{"compound": "BSi2As", "space_group": "I-42d, #122", "method": "HSE06 hybrid DFT", "calculated band gap [eV]": 0.6}
{"compound": "W3Au", "space_group": "Pm-3n", "method": "HSE06 hybrid DFT", "calculated band gap [eV]": 0.0}
{"compound": "CoNiFeCu", "space_group": "Pmm2, #25", "system": "superlattice period 1 + 1", "method": "LDA (VWN)", "calculated band gap [eV]": 0.0}
{"compound": "Y4PdAuPb2", "space_group": "P-1", "system": "2 + 2 superlattice", "method": "r2SCAN meta-GGA", "calculated band gap [eV]": 0.0}
{"compound": "Sr2La2LiCuS2Te4", "space_group": "Amm2, #38", "system": "superlattice period 1 + 1", "method": "r2SCAN meta-GGA", "calculated band gap [eV]": 1.2}
{"compound": "Zn2In2As2SeS", "space_group": "Pm, #6", "system": "superlattice period 2 + 2", "method": "HSE03", "calculated band gap [eV]": 0.8}
{"compound": "Mo3W3Ge2", "space_group": "R-3, #148", "system": "superlattice period 2 + 2", "method": "r2SCAN meta-GGA", "calculated band gap [eV]": 0.0}
{"compound": "orthorhombic lead monoxide", "method": "DD-RSH-CAM", "calculated band gap [eV]": 3.2, "experimental value": "band gap 2.5 eV (orthorhombic beta)"}
{"compound": "CdZr3", "space_group": "I4/mmm, #139", "method": "HSE06 hybrid DFT", "calculated band gap [eV]": 0.0}
{"compound": "BaSrCaIn2Sb4", "space_group": "Cm, #8", "system": "superlattice period 1 + 1", "method": "HSE06 hybrid DFT", "calculated band gap [eV]": 0.0}
{"compound": "RbKNb2O6", "space_group": "Amm2, #38", "system": "superlattice period 1 + 1", "method": "DFT (PBEsol)", "calculated band gap [eV]": 2.0}
{"compound": "LaAuO2", "space_group": "P6_3/mmc, #194", "method": "mBJ", "calculated band gap [eV]": 3.6}
{"compound": "Sc2NAs", "space_group": "R-3m", "method": "DFT (PBEsol)", "calculated band gap [eV]": 0.0}
{"compound": "RbGaS2", "space_group": "Ama2, #40", "method": "HSEsol", "calculated band gap [eV]": 3.9}
{"compound": "CoNiInBi", "space_group": "Pmn2_1, #31", "method": "r2SCAN meta-GGA", "calculated band gap [eV]": 0.0}
{"compound": "C15 ScAl2", "space_group": "Fd-3m, #227", "method": "DFT (PBEsol)", "calculated band gap [eV]": 0.0, "experimental value": "band gap 0 eV (C15 (Cu2Mg type), a metal, no gap)"}
{"compound": "USbSe", "space_group": "P4/nmm, #129", "method": "HSE06 hybrid DFT", "calculated band gap [eV]": 0.0}
{"compound": "Hf4Fe3Ir", "space_group": "P4/mmm, #123", "method": "HSE06 hybrid DFT", "calculated band gap [eV]": 0.0}
{"compound": "Cu4SnGeS6", "space_group": "P1", "system": "1 + 1 superlattice", "method": "HSEsol", "calculated band gap [eV]": 0.8}
{"compound": "MgZrCo2Ni2", "space_group": "P-4m2, #115", "system": "superlattice period 2 + 2", "method": "HISS", "calculated band gap [eV]": 0.0}
{"compound": "TaCoMo", "space_group": "P-4m2, #115", "system": "superlattice period 2 + 2", "method": "r2SCAN meta-GGA", "calculated band gap [eV]": 0.0}
{"compound": "La2Ni2Au", "space_group": "Cmmm, #65", "method": "SCAN", "calculated band gap [eV]": 0.0}
{"compound": "Sc2Ir4SnGe", "space_group": "P4/mmm", "system": "1 + 1 superlattice", "method": "DFT-LDA", "calculated band gap [eV]": 0.0}
{"compound": "FeCoRuGe", "space_group": "P3m1", "system": "3 + 3 superlattice", "method": "HISS", "calculated band gap [eV]": 0.0}
{"compound": "PdAl", "space_group": "Pnma, #62", "method": "HSE06 hybrid DFT", "calculated band gap [eV]": 0.0}
{"compound": "TaCo4Cu", "space_group": "F-43m", "method": "v2-sregTM", "calculated band gap [eV]": 0.0}
{"compound": "Cs5KSbAs", "space_group": "P-6m2, #187", "system": "superlattice period 1 + 1", "method": "HSE06 hybrid DFT", "calculated band gap [eV]": 0.3}
{"compound": "BeCd2SSe2", "space_group": "Imm2, #44", "method": "GW (G0W0 from HSE06)", "calculated band gap [eV]": 2.4}
{"compound": "AgAuCu2Co2Sn2", "space_group": "Pmmm, #47", "system": "superlattice period 2 + 2", "method": "DFT (PBEsol)", "calculated band gap [eV]": 0.0}
{"compound": "Hf3Nb3Sn2", "space_group": "R-3, #148", "system": "superlattice period 2 + 2", "method": "r2SCAN meta-GGA", "calculated band gap [eV]": 0.0}
{"compound": "Pb2Mg2Sn2Te3Se3", "space_group": "Pc", "system": "2 + 2 superlattice", "method": "HSE06 hybrid DFT", "calculated band gap [eV]": 0.6}
{"compound": "Ti4Ir", "space_group": "I4/m, #87", "method": "DFT-LDA", "calculated band gap [eV]": 0.0}